Calculated properties

Na₄MgTe₂Cl₂ (I4/mmm, No. 139), uniaxial strain ∥ [110]: -1.5% by SevenNet-l3i5 (machine-learned potential) => strain energy per atom 0.532 meV per atom, tension-positive uniaxial stress -0.434 GPa
Li2LaGa (Fm-3m) by MACE-MPA-0 (machine-learned potential) => E_form -0.27 eV per atom
rock-salt scandium arsenide by DFT-PBE => B_0 86 GPa
Ti8Si7Ge (P2/m) by DFT-PBE => cell length a 4.240 Å, cell parameter along the b axis 7.319 Å, c-axis length 7.642 Å, calculated density 4.569 g/cm3, avg. NN distance r_NN 2.632 Å, β angle of the conventional unit cell 91.77 deg
In₅GaN₆ (Pmm2, No. 25) by DFT-PBE => cell length a 3.503 Å, cell parameter along the b axis 10.56 Å, c-axis length 4.964 Å, calculated density 6.582 g/cm3, avg. NN distance r_NN 2.112 Å, minimum distance from N to its nearest neighbors 1.981 Å
rutile TiO2 (P42/mnm) by PW91 (remark: doubtful) => conduction-band effective mass 0.87 mₑ [observed: TiO2 (anatase, I41/amd): electron mass = 1 m_e (smallest effective mass, slightly oxygen-deficient)]
Cd₃SeTe₂ (P3m1, No. 156), P3m1 ordering, 17% unlike pairs by DFT-PBE => average volume per atom 34.2 Å³/atom
Au2Ni3Sn2 (C2/m), +1.5% uniaxial strain along [001] by DFT-PBE => largest Ni–ligand distance in the first coordination shell 2.733 Å, average transverse strain -0.677 %
Ni₂Al (P3̄m1, No. 164), uniaxial strain ∥ [112̄0]: +3% by DFT-r2SCAN => electronic density of states near the Fermi level (within about 0.2 eV) 0.512 states/eV per atom, strain energy per atom 1.318 meV per atom, tension-positive uniaxial stress 2.307 GPa
InGa₂N₃ (C222, No. 21) by DFT-PBEsol => average volume per atom 12.6 Å³/atom
YPb₂TaO₆ (Amm2, No. 38), uniaxial strain ∥ [010]: +3% by DFT-PBE => largest Y–ligand distance in the first coordination shell 2.388 Å, average transverse strain -0.631 %
In₂GaP₂As (P3m1, No. 156) by DFT-PBEsol => calculated smallest direct gap 0.352 eV
AuI (P42/ncm) by PBE+D3(BJ) (remark: without LO-TO splitting) => highest Γ-point phonon frequency 199 1/cm
shandite-type Ni₃Sn₂S₂, ε_biax = +1% in the (112̄0) plane by vdW-DF2 => average volume per atom 20.1 Å³/atom [observed: unstrained Ni3Sn2S2 (R-3m): volume = 16.19 Å³/atom (diffraction)]
Ba₄Zr₃SnO₁₂ (P4/mmm, No. 123), ε_biax = -1% in the (001) plane by vdW-DF-cx => conduction-band effective mass 0.57 mₑ
Al₃In₂As₃Sb₂ (Cm, No. 8) by DFT-r2SCAN => calculated band gap 1.10 eV